Simulation summary

[PBE+D3(BJ)] In6SSe2Te6, 2D sheet, lattice parameters set to Sb6SSe2Te6 values (remark: doubtful): WF = 5.34 eV
[r²SCAN] CoMnNi3Pt3 (P-4m2), (001)-plane biaxial strain: -2.25%, cell clamped out of plane: DOS within ~0.2 eV of E_F = 1.148 states/eV per atom, electron spin polarization in an energy window around E_F = 16.88 %, largest local spin magnetic moment μ_spin = 3.475 μB
[GGA-PBE] MoSe6TaZr, 2D sheet: DOS within ~0.2 eV of E_F = 0.513 states/eV per atom, largest local spin magnetic moment μ_spin = 0.767 μB
[r²SCAN] CrGaNi2O5 (P63/mmc): largest local spin magnetic moment μ_spin = 2.980 μB
[HSE] manganite (HMnO2): calculated E_g = 3.15 eV
[LDA] WMoS4 (P-6m2): electron effective mass m* = 0.53 mₑ
[GGA-PBEsol] AgCu2Ga (P4/mmm): lowest optical phonon frequency at Γ (imaginary shown as negative) = 119.3 cm^-1
[PBE+D3(BJ)] GeSSe (P3m1): atomic volume = 20.8 A^3/atom
[GGA-PBE] BeCl4Mg, 2D sheet: average nearest-neighbor distance = 2.336 Å, thickness between the outermost atoms = 2.666 Å, cell length a = 3.464 Å, unit cell dimension b = 6.041 Å, average of the 6 shortest interatomic distances from the Be site = 2.325 Å
[MACE-MPA-0 (machine-learned potential)] CN2Nb3Ta3 (P3m1): lowest optical phonon frequency at Γ (imaginary shown as negative) = 33.73 cm^-1
[PET-OMat-S (machine-learned potential)] AlMoTi (P3m1): atomic volume = 16.2 A^3/atom
[MACE-MPA-0 (machine-learned potential)] Co2MgO3 (P3m1): Voigt–Reuss–Hill shear modulus = 48.46 GPa, modulus of elasticity (Hill average) = 130.3 GPa, single-crystal elastic constant C11 = 217.4 GPa, single-crystal elastic constant C12 = 123.1 GPa, single-crystal elastic constant C13 = 100.1 GPa, single-crystal elastic constant C33 = 188.3 GPa
[LDA] Ge2Sn (C2/m), (001)-plane biaxial strain: +3%, cell clamped out of plane: DOS within ~0.2 eV of E_F = 0.087 states/eV per atom
[GGA-PBEsol] niobium(III) nitride (Fm-3m): atomic volume = 10.5 A^3/atom [observed: volume = 10.57 Å³/atom (diffraction)]
[r²SCAN] thenardite (Na2SO4) (Fddd) (remark: without LO-TO splitting): top zone-centre optical mode = 1150 cm^-1 [observed: highest zone-centre phonon = 1154 cm⁻¹ (thenardite, Raman spectroscopy)]
[GGA-PBEsol] Nb2Ru4CuAl3 (Amm2), -1.6% biaxial strain in the (010) plane: atomic volume = 13.9 A^3/atom
[SevenNet-0+D3(BJ) (machine-learned potential)] BrGaS (Pmmn), uniaxial strain ∥ [010]: -3.6%, transverse dimensions constant: E_strained − E_unstrained = 6.798 meV/atom, uniaxial stress (tension positive) = -2.642 GPa
[HSEsol] CrNiSe2 (P-3m1), +0.8% uniaxial strain along [1-100]: total magnetic moment per atom = 0.50 μB per atom
[GFN1-xTB (tight binding)] InB5N5P (Amm2) (remark: doubtful: it relaxed to a cell whose proportions differ from the given one's by over 8%): atomic volume = 10.4 A^3/atom
[PET-OMat-S (machine-learned potential)] titanium monoarsenide (P63/mmc), (0001)-plane biaxial strain: +2%: atomic volume = 17.8 A^3/atom
[PBE+U] Ba2F9GaNi (P21): cell length a = 5.706 Å, unit cell dimension b = 7.525 Å, c = 9.057 Å, conventional unit-cell parameter β = 91.50 deg
[LAK] NbZr2TiSi8 (Amm2) (remark: doubtful: it includes the strain energy of another functional's geometry): formation energy from the elements = -0.44 eV/atom
[RPBE] cubic perovskite BaMoO3 (Pm-3m): atomic volume = 13.7 A^3/atom
[GGA-PBE] Co2Mg (P63/mmc), spin polarization neglected (remark: doubtful: it includes the strain energy of another functional's geometry): E − E(FM start) = 65.42 meV per Co atom